First-principles data

| crystal | space group | case | expt. | theory | calculated smallest direct gap [eV] |
|---|---|---|---|---|---|
| caesium iodate | R3m | fixed RbIO3 cell | unstrained CsIO3 (R3m): band gap = 4.2 eV (powder) | HSE06 | 4.088 |
| MgHg2Se2Te | Imm2 | - | - | HSE06 | 0.870 |
| HgZn4SeTe4 | Cm | (001) plane strained biaxially by +1.5%, remaining dimensions unchanged | - | PBEsol | 0.386 |
| BaZrN2 | P4/nmm | at a pressure of 16 GPa | BaZrN2 (P4/nmm) at ambient pressure: smallest direct gap = 1.99 eV (298 K, diffuse reflectance) | r²SCAN | 1.292 |
| Cd2HgSeTe2 | P3m1 | - | - | r²SCAN | 0.278 |
| 1T-HfSe2 | P-3m1 | +5.4% shear strain between [1-100] and [11-20] | unstrained HfSe2 (1T, P-3m1): smallest direct gap = 2.02 eV (reflectivity) | HSEsol | 1.730 |
| copper monoiodide | C2/m | - | CuI (F-43m): band gap = 3.0 eV (approximate) | evGW0@r2SCAN | 2.949 |
| V2W2O11 | R-3m | fixed Ta2W2O11 cell | - | DD-r2SCANH | 1.938 |
| Ag2YBiTe4 | P2/m | fixed Na2YBiTe4 cell | - | GW (G0W0 from r2SCAN) | 1.121 |
| SnSi7 | Cm | -1.6% equibiaxial strain in (001) | - | evGW0@r2SCAN | 1.123 |
| AsCl2Br | P1 | at 2 GPa | - | HSE06+D3 | 3.113 |
| Sr4CdHgAs4 | Cm | +1% equibiaxial strain in (001) | - | optB88-vdW | 0.210 |
| Cd2Mg2S3Te | R3m | - | - | HSE06 | 1.148 |
| Ti3Pt3PbSi2 | Imm2 | fixed Ti3Pt3GeSi2 cell | - | HSE06 | 1.715 |
| Cd5HgS6 | P31m | - | - | r2SCAN+D3(BJ)-ATM | 1.314 |
| Sr2PbS3 | P-3m1 | - | - | r2SCAN+D3(BJ) | 2.454 |
| monoclinic AlNbO4 | C2/m | - | - | HSE06 | 5.372 |
| GaAlPSb | Pmm2 | - | - | sX-LDA | 0.690 |
| TlKHgTe | F-43m | - | - | HSE06 | 1.727 |
| Li2CdThTe4 | P2/m | - | - | CAM-B3LYP | 4.099 |
| SrPbF6 | R-3 | - | - | WC | 3.996 |
| half-Heusler TiPtGe | F-43m | at 5 GPa | - | OFR2 | 1.973 |
| Sc2Cu2S2TeSe | Cm | - | - | GAM | 0.720 |
| SnBr2I2 | C2/c | at a pressure of 3 GPa | - | HSE06+D3(BJ) | 2.739 |
| GaAlB2Sb4 | Cm | - | - | HISS+SOC | 0.994 |
| Sn2Zn2S3Se | P3m1 | - | - | r²SCAN | 1.092 |
| AuAlS2 | R-3m | +2% biaxial strain in the (0001) plane, other dimensions held | - | MN15-L | 2.779 |
| YTeBr | Pmmn | (001) plane strained biaxially by +2%, remaining dimensions unchanged | - | GW (G0W0 from HSE06) | 3.026 |
| Li2InGaSe4 | I-4 | at a pressure of 3 GPa | - | HSE06 | 3.049 |
| SnGeSSe | R3m | at a pressure of 0.5 GPa | - | HSE06 | 0.499 |
| Ag2ZnSnS3Se | Cm | - | - | evGW0@r2SCAN | 1.160 |
| La2SeO5 | Aem2 | - | - | r²SCAN | 4.005 |